First-principles data

Within PET-OMat-S (machine-learned potential), Nb2SnC MAX phase is found to have a bulk elastic modulus of 157 GPa. As measured, it has a bulk modulus of 180 GPa (211 MAX phase, hexagonal, powder, 300 K, high-pressure synchrotron XRD in DAC).
Within DFT-PBE, CsPbBrCl2 perovskite (#123) is found to have a mean atomic volume of 40 Å3/atom.
Within PBEsol+U, tetragonal ordered Hf0.25Zr0.5Ti0.25Se2 (#115) (remark: doubtful: the gap is so narrow that the bands may be inverted) is found to have a hole conductivity effective mass (directional harmonic mean) of 0.420 m_e.
Cd2ZnSTe2 (Imm2) (+2% biaxial strain in the (001) plane, other dimensions held) was studied in HSE06@PBE, where its computed direct band gap equals 1.444 eV.
Within MACE-MPA-0 (machine-learned potential), rhombohedral ordered In0.5Ga0.5P0.5Sb0.5 (#160) is found to have a lowest optical-branch frequency at the BZ center (negative for an imaginary mode) of 47.41 cm⁻¹.
CoPdNi2 (C2/m) (+2% uniaxial strain along [100]) was studied in DFT-PBE, where its mean atomic volume equals 12 Å3/atom.
PbLaScO4 (I4mm) (+1.5% uniaxial strain along [001]) was studied in DFT-PBE, where its hole conductivity effective mass (directional harmonic mean) equals 0.814 m_e.
LaMnZn2 (P4/mmm) (spins alternating (001) planes) was studied in DFT-PBEsol, where its ρ equals 7.326 g/cm³ and its ⟨dNN⟩ equals 2.768 Å.
Within PBE+D3(BJ), NiPS3 (C2/m) (+2.25% shear strain between [100] and [010]) (remark: doubtful) is found to have a CBM effective mass of 1.23 m_e.
Within PET-OMat-S (machine-learned potential), hexagonal ordered Nb0.5Ta0.5N (#187) is found to have a bulk elastic modulus of 332 GPa.
Within SevenNet-0 (machine-learned potential), Ir2NiRuAl4 (Cmmm) (remark: without LO-TO splitting) is found to have a highest Γ-point phonon frequency of 388 cm⁻¹.
Within DFT (r2SCAN), monoclinic ordered Sc0.6Al0.4N (#12) (+3% biaxial strain in the (100) plane, other dimensions held) is found to have a computed band-gap energy of 0.9 eV.
orthorhombic Ti4CN3 (#65) (+0.5% biaxial strain in the (100) plane) was studied in DFT-PBE, where its largest C–ligand distance in the first coordination shell equals 2.128 Å and its strain along the (100) plane normal equals -0.266 %.
Within DFT-PBE, monoclinic ordered Ga0.5Al0.5Sb (#8) (+1% biaxial strain in the (001) plane) is found to have a largest Al–ligand distance in the first coordination shell of 2.881 Å and a strain along the (001) plane normal of -0.933 %.
rhombohedral BiRuO3 (#161) was studied in DFT-PBE, where its bulk elastic modulus equals 151 GPa.
Within DFT (LDA), BaCaTi2O6 (P4/mmm) (-2.4% biaxial strain in the (110) plane) is found to have a computed band-gap energy of 1.8 eV.
trigonal ordered Ta0.5Nb0.5Se0.5S0.5Te (#156) (at 8 GPa) was studied in r2SCAN+D3(BJ), where its computed band-gap energy equals 0.0 eV.
hexagonal ordered GaSe0.5S0.5 (#187) (+2% uniaxial strain along [1-100]) was studied in GLLB-SC, where its computed direct band gap equals 1.667 eV.
Within DFT-PBE, rhombohedral Bi2FeAlO6 (#146) is found to have a max. atomic spin moment ms of 4.147 Bohr magnetons.
NaTi2O3 (P-3m1) was studied in MACE-MPA-0 (machine-learned potential), where its mean atomic volume equals 11 Å3/atom.
tetragonal Si3GeSn2 (#119) (+2.25% shear strain between [001] and [110]) was studied in vdW-DF, where its computed direct band gap equals 0.342 eV.
Within DFT (LDA), CuZnO2 (P-4m2) (remark: doubtful: it includes the strain energy of another functional's geometry) is found to have a formation energy of -1.1 eV per atom.
Within TPSS, orthorhombic Cd3SnTe4 (#74) is found to have an electronic DOS in a window of about ±0.4 eV centered on the Fermi energy of 0.221 states/eV per atom.
Within DFT-PBE, tetragonal ordered Ba0.5Ca0.5HfO3 (#123) (on the lattice of SrCaHf2O6) is found to have a ⟨dNN⟩ of 2.234 Å and an average of the 12 shortest interatomic distances from the Ba site of 2.940 Å.
zinc-blende SiGe (F-43m) (-0.8% biaxial strain in the (110) plane) was studied in PET-MAD-S 1.6 (machine-learned potential), where its mean atomic volume equals 21 Å3/atom.
Within PET-OMat-S (machine-learned potential), tetragonal CaCu2P2 (#139) (on the lattice of CaPd2P2) is found to have a lowest optical-branch frequency at the BZ center (negative for an imaginary mode) of -51.46 cm⁻¹.
Within DFT-PBE, tetragonal Ni5Pd3 (#139) (+1% biaxial strain in the (001) plane, other dimensions held) is found to have an electronic DOS in a window of about ±0.2 eV centered on the Fermi energy of 1.698 states/eV per atom, a near-EF spin polarization of -81.01 %, a max. atomic spin moment ms of 0.858 Bohr magnetons, a strain-induced change in total energy of 2.661 meV atom⁻¹ and a mean in-plane stress σ∥ (positive = tensile) of 3.696 GPa.
monoclinic Zr2PtNiSi4 (#6) (+2% biaxial strain in the (001) plane) was studied in DFT-PBE, where its mean atomic volume equals 16 Å3/atom.
tetragonal TiNi6Al (#123) was studied in DFT-PBE, where its formation energy equals -0.5 eV per atom.
Within PET-OMat-S (machine-learned potential), hexagonal ScAuP (#189) is found to have a lowest optical-branch frequency at the BZ center (negative for an imaginary mode) of 41.43 cm⁻¹.
Within revPBE, cubic Li3Cd (#225) is found to have an electronic DOS in a window of about ±0.2 eV centered on the Fermi energy of 0.476 states/eV per atom, a mean magnitude of the group velocity on the Fermi surface of 7.585 10⁵ m/s, a Voigt–Reuss–Hill shear modulus of 8.13 GPa, a modulus of elasticity (Hill average) of 21.64 GPa, a C11 of 23.92 GPa and a C12 of 20.01 GPa.
L11 PtCu (R-3m) (+2% uniaxial strain along [0001]) was studied in MEAM (force field), where its strain-induced change in total energy equals 2.217 meV atom⁻¹ and its tension-positive uniaxial stress equals 2.557 GPa.